formula, symmetry, system, method, remark, result, experiment
HgCd2Se3, Cc, -, HSE, -, cell volume per atom 29.2 Å³/atom, -
platinum, -, "under biaxial strain of +2.25% in the (111) plane, other dimensions fixed", optB86b-vdW, -, "product of resistivity and electron mean free path in the ab plane 3.897 10⁻¹⁶ Ω m²; bulk resistivity × MFP, c direction 3.393 10⁻¹⁶ Ω m²; strain energy Es 25.70 meV per atom; direction-averaged in-plane stress σip (positive for tension) 11.19 GPa", -
Co2ZrP2, P-3m1, +2% axial strain in the [11-20] direction, GGA-PBEsol, -, lowest optical phonon frequency at Γ (imaginary shown as negative) 166.8 cm⁻¹, -
GaInO3, Cmc21, -, rVV10, -, cell volume per atom 12.9 Å³/atom, GaInO3 (P63/mmc): volume 11.42 Å³/atom (diffraction)
ScAlN2, P-4m2, -, GW (G0W0@HSE06), -, calculated bandgap 3.70 eV, -
Ca2Co4B4ON, Cmmm, -, PBEsol+DMFT, -, largest long-lived d-shell local moment in the paramagnetic state 0.184 Bohr magnetons; max. d-shell μ_inst 1.408 Bohr magnetons; quasiparticle mass renormalization 1.450, -
Al5P3BiSb, R3m, strained +1.8% in shear between [1-100] and [0001], TASK, -, calculated minimum vertical band gap 1.012 eV, -
In2Au4AsBi, I4/mmm, -, HISS, doubtful: it relaxed to a cell whose proportions differ from the given one's by over 8%, cell volume per atom 22.5 Å³/atom, -
GaTlPAs, R3m, -, r²SCAN, -, density 6.282 g/cm3; mean nearest-neighbour (NN) spacing 2.468 angstrom; unit cell dimension a 4.130 angstrom; cell parameter along the c axis 40.79 angstrom; mean bond length between the Tl site and its 4 nearest neighbours 2.610 angstrom, -
VZr2B4, Immm, -, HSE, -, average DOS within approximately ±0.2 eV of the Fermi level 0.365 states/eV per atom, -
InPdHfLi, F-43m, -, WC, -, calculated minimum vertical band gap 1.325 eV, -
ZnHg2Cd2S5, R3m, -0.75% equibiaxial strain in (0001), r²SCAN, -, cell volume per atom 24.2 Å³/atom, -